Simulation summary

Ba₂PbZr₃O₉ (space group No. 5), (100)-plane biaxial strain: +3.6% by PBEsol => electron effective mass m* 0.71 m0
TiAg₅ (space group No. 123) by WC => magnetic moment per atom 0.19 Bohr magnetons per atom
UIn (space group P4/mmm) by PBEsol => average DOS within approximately ±0.2 eV of the Fermi level 1.810 states/eV per atom, mean magnitude of the group velocity on the Fermi surface 2.461 10⁵ m/s, spin polarisation near the Fermi level 35.13 %, polycrystalline shear modulus in the Voigt-Reuss-Hill approximation 59.22 GPa, Young's modulus E in the Hill approximation 145.2 GPa, elastic stiffness coefficient c11 155.4 GPa
Ga6AlN2P5 (space group Cm) by PET-OMat-S (machine-learned potential) => ΘD (elastic) 462.4 K
ordered MgBe₂Se₁.₅Te₁.₅ (space group No. 156) by LDA => hole effective mass (harmonic mean over directions) 0.440 m0
ordered In₀.₅Al₃.₅NP₃ (space group No. 25), under uniaxial strain of +1.2% in the [010] direction by GFN1-xTB (tight binding) => mean atomic volume 20.1 Å^3/atom
C₆H₈O₄ (space group No. 1) by r²SCAN+D3(BJ) (remark: doubtful) => unit cell dimension a 4.410 Å, b 4.599 Å; vs experimental value: a = 4.558, b = 4.747, c = 8.15 Å (293 K, X-ray diffraction, on the paper's own axes)
Co₅Ni (space group No. 65) by PBEsol+DMFT => calculated bandgap energy 0.00 eV
HfCuSn (space group P63/mmc) by r²SCAN-L => mean atomic volume 18.3 Å^3/atom
MnTeS2 (space group R-3m), -2% biaxial strain in the (0001) plane by PBEsol+SOC => average DOS within approximately ±0.2 eV of the Fermi level 0.654 states/eV per atom, highest spin magnetic moment among all atomic sites 2.027 μB, maximum on-site orbital magnetic moment (absolute value) 0.015 μB
CoRu₈ (space group No. 139) by r2SCAN => mean atomic volume 13.2 Å^3/atom
Pd10Au2SeS (space group I4/mmm), -1% uniaxial strain along [001] by PET-OMat-S (machine-learned potential) => total energy per atom referenced to zero strain 0.496 meV atom⁻¹, uniaxial stress σ (positive in tension) -0.974 GPa
NaSbSe₂ (space group No. 166) by HSE06 => calculated Eg (direct) 1.458 eV; vs experimental value: NaSbSe2 (Fm-3m): band gap = 1.3 eV (298 K, approximate)
KMgIrCl₆ (space group No. 149) by optB88-vdW => hole effective mass (harmonic mean over directions) 3.004 m0
cesium hexafluorobromate (space group No. 166), under uniaxial strain of -1.5% in the [0001] direction by HSE06 => mean atomic volume 19.8 Å^3/atom; vs experimental value: unstrained CsBrF6 (R-3): volume = 17.48 Å³/atom (diffraction)
ordered In₁.₅Al₀.₅NP (space group No. 8), lattice fixed to that of In₃AlN₂As₂ by HSE06 => average DOS within approximately ±0.2 eV of the Fermi level 0.060 states/eV per atom